α-CuV2O6 (P-1, #2) by r2SCAN+rVV10 → maximum on-site magnetic moment 0.65 μB, volume magnetization μ_0M 0.00 T, energy change from FM to the most stable non-FM ordering -10 meV per magnetic atom; vs observed: ordered moment 0.7 μB (triclinic, for Cu, 0 K, powder neutron diffraction with NMR extrapolation)
FeNi4Pt4 (I4/mmm, #139) by r2SCAN → maximum on-site magnetic moment 3.34 μB, volume magnetization μ_0M 0.81 T, magnitude of the spin polarization at the Fermi level 48 %, energy change from FM to the most stable non-FM ordering 40 meV per magnetic atom
Mn3Ge5 (P-4n2, #118) by r2SCAN → maximum on-site magnetic moment 2.94 μB, volume magnetization μ_0M 0.00 T, magnitude of the spin polarization at the Fermi level 3 %, energy change from FM to the most stable non-FM ordering -123 meV per magnetic atom
Ca3Fe2Zr2SiO12 (I4_1/acd, #142) by r2SCAN+U → maximum on-site magnetic moment 3.78 μB, volume magnetization μ_0M 0.00 T, energy change from FM to the most stable non-FM ordering -14 meV per magnetic atom